hcp Ru, at 4 GPa | WC | cell volume per atom: 13.3 Å^3/atom [experimental value: Ru (P63/mmc) at ambient pressure: volume = 13.57 Å³/atom (diffraction)]
tetragonal Li₆O₂ClBr (P4/mmm, #123) | GW (G0W0@PBE) | computed minimum direct band gap: 6.734 eV
In₂TeSe, isolated sheet | PBE (remark: doubtful) | EA: 4.22 eV
TmCo6Ge6 (P6/mmm) | PBE | formation energy from the elements: -0.35 eV per atom
orthorhombic SiGe₇ (Amm2, #38), -1% uniaxial strain along [010] | r2SCAN | strain energy per atom: 0.977 meV per atom | uniaxial stress σ (positive in tension): -1.464 GPa
tetragonal BaTiO₃, +0.8% biaxial strain in the (100) plane | PW91 (remark: doubtful: it includes the strain energy of another functional's geometry) | strain energy per atom: -4.958 meV per atom
tetragonal Zr₃Si₅C₈ (P4̄, #81) | MS2 | hole eff. mass (directional harmonic avg.): 0.845 m_e
orthorhombic AgAuS (Fddd, #70) | PBEsol | cell volume per atom: 20.1 Å^3/atom
BiO2 (P42/mnm), +1.2% uniaxial strain along [001] | r2SCAN | density of states N(E) averaged over approximately E_F ± 0.2 eV: 0.354 states/eV per atom | strain energy per atom: 1.014 meV per atom | uniaxial stress σ (positive in tension): 2.129 GPa
TiVO4 (I-4m2), +3.6% biaxial strain in the (001) plane, other dimensions held | PBE | density of states N(E) averaged over approximately E_F ± 0.2 eV: 0.610 states/eV per atom | spin polarization near the Fermi level: 98.51 % | largest single-site spin moment (m_max): 1.004 Bohr magnetons | strain energy per atom: 37.52 meV per atom | average in-plane normal stress (+ tensile, − compressive): 13.58 GPa
MoP (P-6m2), -2% biaxial strain in the (10-10) plane | PBE | c-axis length: 3.131 angstrom | ρ: 7.424 g cm⁻³ | mean distance to the closest neighbouring atom: 2.433 angstrom | shortest Mo–X distance (X in the first shell): 2.433 angstrom | longest Mo bond length in the first coordination shell: 2.448 angstrom | out-of-plane strain normal to (101̄0): 1.693 % [experimental value: unstrained MoP (WC type, hexagonal, P-6m2): a = 3.23, c = 3.207 Å; unstrained MoP (hexagonal, P-6m2): density = 7.34 g/cm³ (298 K)]
monoclinic SnGe₅Se₂Te₄ (Cm, #8), -1% uniaxial strain along [001] | PBE | hole eff. mass (directional harmonic avg.): 0.246 m_e | strain energy per atom: 0.755 meV per atom | uniaxial stress σ (positive in tension): -0.863 GPa
cubic SnHfO₃ | PBEsol (remark: without LO-TO splitting) | top zone-centre optical mode: 594 cm-1
rhombohedral InVC₂ (R3m, #160) | r2SCAN (remark: doubtful: it includes the strain energy of another functional's geometry) | formation energy from the elements: 0.48 eV per atom
orthorhombic Sn₂CO₆ (C222, #21) | MACE-MPA-0+D3(BJ) (machine-learned potential) (remark: doubtful: it relaxed to a cell whose proportions differ from the given one's by over 8%; without LO-TO splitting) | top zone-centre optical mode: 962 cm-1
tetragonal Sr₂ScNbO₆ (P4/mmm, #123) | SevenNet-0 (machine-learned potential) | polycrystalline shear modulus in the Voigt-Reuss-Hill approximation: 77.27 GPa | VRH Young's modulus: 196.9 GPa | C11: 296.9 GPa | C12: 77.94 GPa | C13: 74.85 GPa | C33: 262.9 GPa
orthorhombic FeB (Cmcm, #63) | PBE | magnetic moment per atom: 0.62 Bohr magnetons per atom [experimental value: FeB (beta-FeB type, Pnma): saturation moment per atom = 0.55 μB (4 K, magnetometry)]
trigonal ReSeTe (P3̄m1, #164) | RPBE | computed E_gap: 0.00 eV
tetragonal Li₃In (I4/mmm, #139) | PW91 | formation energy from the elements: -0.26 eV per atom
Cr₃Se₄, isolated sheet, +2% uniaxial strain along a shortest lattice vector, other dimensions held | LDA | work function φ: 5.19 eV
cubic BaFeO₃ | PBEsol (remark: doubtful: the k-mesh, or the interpolation on it, may be too coarse) | largest single-site spin moment (m_max): 2.798 Bohr magnetons
tetragonal K₂ReF₄Cl₂ (P4/mmm, #123) | PBE | magnetic moment per atom: 0.39 Bohr magnetons per atom
monoclinic In₆P₄SbAs (Cm, #8) | PBEsol | min. optical phonon freq. at Γ (imag. as negative): 44.19 cm-1
tetragonal Pb₂HfTiO₆ (I4mm, #107) | RPBE (remark: doubtful: it includes the strain energy of another functional's geometry) | formation energy from the elements: -2.30 eV per atom